DFT results

PBE run on HfZrN2 in P-6m2 finished: mean density of states in a window of roughly ±0.2 eV centred on E_F = 0.281 states/eV per atom
PBE run on Na3AuCl4 in I4/mmm, on the lattice of Ag3AuCl4 finished: mean density of states in a window of roughly ±0.2 eV centred on E_F = 0.080 states/eV per atom
PBE run on BaCuP in P63/mmc finished: mean density of states in a window of roughly ±0.2 eV centred on E_F = 0.202 states/eV per atom
PBEsol run on AgMgAuSn in F-43m finished: mean density of states in a window of roughly ±0.2 eV centred on E_F = 0.307 states/eV per atom, mean Fermi velocity ⟨v_F⟩ = 8.856 10⁵ m/s
PBEsol run on TiVSi4 in Amm2, +2.4% biaxial strain in the (010) plane, other dimensions held finished: mean density of states in a window of roughly ±0.2 eV centred on E_F = 0.534 states/eV per atom, mean in-plane normal stress in the tension-positive convention = 7.475 GPa
PBEsol run on L12 ZrIr3 in Pm-3m finished: mean density of states in a window of roughly ±0.2 eV centred on E_F = 0.712 states/eV per atom, mean Fermi velocity ⟨v_F⟩ = 4.997 10⁵ m/s
PW91 run on CrMnSeTe in P3m1 (remark: doubtful: the run may have ended in a false, metastable or unconverged electronic or spin state) finished: mean density of states in a window of roughly ±0.2 eV centred on E_F = 1.112 states/eV per atom, mean Fermi velocity ⟨v_F⟩ = 1.952 10⁵ m/s
PBE run on AlV in P-6m2 finished: mean density of states in a window of roughly ±0.2 eV centred on E_F = 0.690 states/eV per atom, mean Fermi velocity ⟨v_F⟩ = 3.663 10⁵ m/s
TPSS run on W3Ti2Si4 in C2/m, on the lattice of W3Zr2Si4 finished: mean density of states in a window of roughly ±0.2 eV centred on E_F = 0.584 states/eV per atom
PBEsol run on Pb3Si in R3m finished: mean density of states in a window of roughly ±0.2 eV centred on E_F = 0.253 states/eV per atom
PBE run on body-centered tetragonal In finished: mean density of states in a window of roughly ±0.2 eV centred on E_F = 0.470 states/eV per atom, mean Fermi velocity ⟨v_F⟩ = 14.32 10⁵ m/s, E − E(I-43m) = -9.16 meV per atom
rev-vdW-DF2 run on Al2SbI in P-6m2, on the lattice of Ga2SbI finished: mean density of states in a window of roughly ±0.2 eV centred on E_F = 0.482 states/eV per atom
r2SCAN run on LaPb3 in Pm-3m (remark: doubtful) finished: mean density of states in a window of roughly ±0.2 eV centred on E_F = 0.638 states/eV per atom, mean Fermi velocity ⟨v_F⟩ = 5.451 10⁵ m/s
revPBE run on MnVAs2Br2 in Pm (remark: doubtful) finished: mean density of states in a window of roughly ±0.2 eV centred on E_F = 0.353 states/eV per atom, spin polarisation in the vicinity of the Fermi level = 26.19 %
revPBE run on Au3Cu3Sb2 in Pmm2 finished: mean density of states in a window of roughly ±0.2 eV centred on E_F = 0.337 states/eV per atom
LDA run on C15 LaAl2, at 1.5 GPa finished: mean density of states in a window of roughly ±0.2 eV centred on E_F = 0.624 states/eV per atom
MS2 run on PbAu2ZrSe4 in Imm2 finished: mean density of states in a window of roughly ±0.2 eV centred on E_F = 0.188 states/eV per atom
LAK run on MgGdNi4 in F-43m (remark: doubtful: the average over energy may be far from the value at the Fermi level itself, and can even change the other way) finished: mean density of states in a window of roughly ±0.2 eV centred on E_F = 0.611 states/eV per atom
SCC-DFTB (tight binding) run on hcp Ag in P63/mmc, +1% uniaxial strain along [0001] finished: mean density of states in a window of roughly ±0.2 eV centred on E_F = 0.352 states/eV per atom, mean Fermi velocity ⟨v_F⟩ = 10.86 10⁵ m/s, strain-induced change in total energy = 0.692 meV per atom, uniaxial stress (+ tensile, − compressive) = 0.848 GPa
PBE run on CoFe2 in Fmmm, -1% biaxial strain in the (001) plane (remark: doubtful) finished: mean density of states in a window of roughly ±0.2 eV centred on E_F = 0.624 states/eV per atom
RPBE run on AgO in P42/mmc finished: mean density of states in a window of roughly ±0.2 eV centred on E_F = 0.437 states/eV per atom, mean Fermi velocity ⟨v_F⟩ = 3.564 10⁵ m/s, isotropic shear modulus μ (Hill approximation) = 11.28 GPa, aggregate Young's modulus Y (VRH) = 32.43 GPa, C11 = 111.2 GPa, C12 = 57.41 GPa
SCAN run on KFe2Sb2 in I4/mmm, on the lattice of KFe2As2 (remark: doubtful) finished: mean density of states in a window of roughly ±0.2 eV centred on E_F = 0.300 states/eV per atom
r2SCAN run on cubic perovskite BaRuO3 in Pm-3m (remark: doubtful) finished: mean density of states in a window of roughly ±0.2 eV centred on E_F = 0.251 states/eV per atom, isotropic shear modulus μ (Hill approximation) = 102.1 GPa, aggregate Young's modulus Y (VRH) = 255.7 GPa, C11 = 326.7 GPa, C12 = 94.79 GPa, C44 = 93.75 GPa
LDA run on Hf3Se4Te2 in P3m1 finished: mean density of states in a window of roughly ±0.2 eV centred on E_F = 0.215 states/eV per atom
LDA run on FePdB2 in Amm2 finished: mean density of states in a window of roughly ±0.2 eV centred on E_F = 0.558 states/eV per atom, mean Fermi velocity ⟨v_F⟩ = 2.709 10⁵ m/s, spin polarisation in the vicinity of the Fermi level = -15.35 %, highest spin moment of any atom = 0.905 μ_B
PBE run on Pt finished: mean density of states in a window of roughly ±0.2 eV centred on E_F = 1.901 states/eV per atom, mean Fermi velocity ⟨v_F⟩ = 4.000 10⁵ m/s, isotropic shear modulus μ (Hill approximation) = 51.43 GPa, aggregate Young's modulus Y (VRH) = 144.1 GPa, C11 = 284.7 GPa, C12 = 222.0 GPa; vs lab value: shear modulus 61 GPa (fcc, commercial purity), Young's modulus 168 GPa (293 K), C11 347 GPa (cubic, single crystal, 298 K), C12 254 GPa (extrapolated to 0 K)
PW91 run on WMoN2 in P3m1 finished: mean density of states in a window of roughly ±0.2 eV centred on E_F = 0.619 states/eV per atom
PBEsol run on LaCu in Pnma (remark: doubtful) finished: mean density of states in a window of roughly ±0.2 eV centred on E_F = 0.687 states/eV per atom
PBEsol run on CaRu2ZrO6 in R32, at 5 GPa finished: mean density of states in a window of roughly ±0.2 eV centred on E_F = 0.560 states/eV per atom, spin polarisation in the vicinity of the Fermi level = -37.21 %, highest spin moment of any atom = 0.507 μ_B
PBEsol run on rocksalt HfN, +1.5% biaxial strain in the (001) plane finished: mean density of states in a window of roughly ±0.2 eV centred on E_F = 0.300 states/eV per atom, mean Fermi velocity ⟨v_F⟩ = 10.87 10⁵ m/s, strain-induced change in total energy = 10.67 meV per atom, mean in-plane normal stress in the tension-positive convention = 9.606 GPa
PBE run on Ni in Fm-3m finished: mean density of states in a window of roughly ±0.2 eV centred on E_F = 1.589 states/eV per atom, mean Fermi velocity ⟨v_F⟩ = 2.949 10⁵ m/s, spin polarisation in the vicinity of the Fermi level = -78.74 %, highest spin moment of any atom = 0.676 μ_B; vs lab value: ordered moment 0.62 μB (for Ni, neutron scattering)
PBEsol run on RuCuBC in Amm2 finished: mean density of states in a window of roughly ±0.2 eV centred on E_F = 0.444 states/eV per atom, mean Fermi velocity ⟨v_F⟩ = 3.539 10⁵ m/s